Simulation summary

| Compound | Space group | System | experiment | Method | Remark | Result |
|---|---|---|---|---|---|---|
| Ba₆ZrO₈ | No. 225 | - | - | r²SCAN+rVV10 | - | magnetic moment per atom 0.0 μ_B/atom |
| Ag2GaBSe4 | I-4 | - | - | DD-RSH-CAM with spin-orbit coupling | - | calculated band gap 2.3 eV |
| hexagonal Nb₅Si₃ | - | (101̄2) slab | - | r²SCAN | - | surface formation energy 2.0 J/m² |
| ordered ZnTe₀.₈Se₀.₂ | No. 44 | (110) slab | - | r²SCAN+rVV10 | - | surface formation energy 0.6 J/m² |
| Ti3Ta2C4 | C2/m | (31-2) surface | - | the study of adsorption in HSE06+D4 (starting from r²SCAN's structures) | - | adsorption energy E_ads of CO calculated using HSE06 with the D4 dispersion correction -2.715 eV |
| Mg2MnF6 | P-31m | - | - | HSE06 | - | calculated band gap 6.1 eV |
| Pb₂SiS₆ | No. 72 | (110) slab | - | r²SCAN+rVV10 | the crystal distorts in a learned potential | EA (semi-local DFT) 4.45 eV; semi-local DFT ionization potential (IP) 5.43 eV |
| Ga₂Ti₂O₇ | No. 14 | N substituting for O | - | the study of a defect (r²SCAN, against HSE06's band edges) | - | defect formation enthalpy at mid-gap E_F under the growth conditions most favourable to the defect 2.67 eV |
| Sr2MgP2 | Cmc21 | - | - | evGW0 | - | calculated band gap 2.5 eV |
| Ba₇CuRu₁₆O₄₈ | No. 8 | - | - | r²SCAN | - | bulk modulus K 86 GPa |
| Cs2GeCl6 | Fm-3m | - | volume 29.56 Å³/atom (diffraction) | r²SCAN | - | atomic volume 31 Å³ per atom |
| Ti8C3N2 | R-3m | (01-12) surface | - | r²SCAN | on the Ti2C side of (01−12), next to Ti | adsorption energy ΔE_ads of H₂ dissociated into neighboring fragments, calculated with r2SCAN -2.05 eV |
| Sr₂Zn₂As₃ | No. 12 | - | - | r²SCAN | - | modulus of rigidity 37 GPa; E 90 GPa |
| elpasolite Cs₂LiLuCl₆ | - | - | - | r²SCAN | - | theoretical density 3.88 g/cm³; signed distance to the hull of all other phases (positive above) -18 meV per atom; cohesive energy 3.95 eV/atom |
| TiCrB₄ | No. 191 | - | - | r²SCAN | - | maximum local moment m_max 2.05 μB; magnetic polarization J 0.47 T; magnitude of the spin polarisation of the Fermi-level density of states 61 %; energetic preference for ferromagnetism over the lowest-lying alternative ordering 25 meV per magnetic atom |
| CuP₁₀ | No. 2 | - | - | r²SCAN+rVV10 | - | bulk modulus K 29 GPa |
| alpha-Ni₂SiO₄ | - | - | - | HSE06 | - | calculated band gap 5.1 eV |
| ordered Mg₀.₇₅Cd₀.₂₅Se | No. 215 | Se self-interstitial | - | r²SCAN+rVV10 | - | Se binding energy (one added atom) -1.45 eV; effective volume of one added selenium atom 24.2 Å^3; M_tot(host cell + one Se atom) − M_tot(host cell) 0.00 μB |
| KTl(CN)₄ | No. 88 | - | - | r²SCAN+rVV10 | - | calculated band gap 5.9 eV |
| LaRuSi₃ | No. 107 | - | - | r²SCAN+rVV10 | - | formation energy -0.7 eV/atom |
| La3Ni | Pnma | - | formation enthalpy -52.1 kJ/mol, or -0.135 eV/atom | r²SCAN+rVV10 | - | formation energy -0.2 eV/atom |
| Ag2InAlSe4 | I-4 | - | - | r²SCAN+rVV10 | - | theoretical density 5.39 g/cm³; signed distance to the hull of all other phases (positive above) 1 meV per atom; cohesive energy 3.54 eV/atom |
| Ca5Ga6O14 | Cmc21 | (111) surface | - | r²SCAN | - | surface formation energy 1.1 J/m² |
| Pr₂Pt₃ | No. 64 | (011) slab | - | r²SCAN | - | surface formation energy 1.2 J/m² |
| LaCu₂Si₂ | No. 139 | - | - | r²SCAN | - | theoretical density 6.28 g/cm³; signed distance to the hull of all other phases (positive above) -60 meV per atom; cohesive energy 4.83 eV/atom; D(E_F) 0.28 per eV per atom |
| Zn₈GaTi₇F₄₈ | No. 148 | - | - | r²SCAN0 | - | theoretical density 3.70 g/cm³; signed distance to the hull of all other phases (positive above) 34 meV per atom |
| Y₂Ir₂Ge | No. 15 | - | - | r²SCAN | - | modulus of rigidity 42 GPa; E 113 GPa |
| Gd₆MnPo₂ | No. 189 | - | - | HSE06 | - | calculated band gap 0.0 eV |
| CuAu₂SbS₄ | No. 121 | - | - | HSE06 | - | atomic volume 22 Å³ per atom |
| InSbS | C2/m | - | - | rev-vdW-DF2 | - | atomic volume 29 Å³ per atom |
| CuAl2-type FeGe₂ | - | elements: metals | - | r²SCAN | - | minimum site-exchange energy of two unlike atoms 2.84 eV |
| baddeleyite-type NbON | - | - | NbON (P21/c): band gap 2.1 eV (film) | evGW0 | - | calculated band gap 2.5 eV |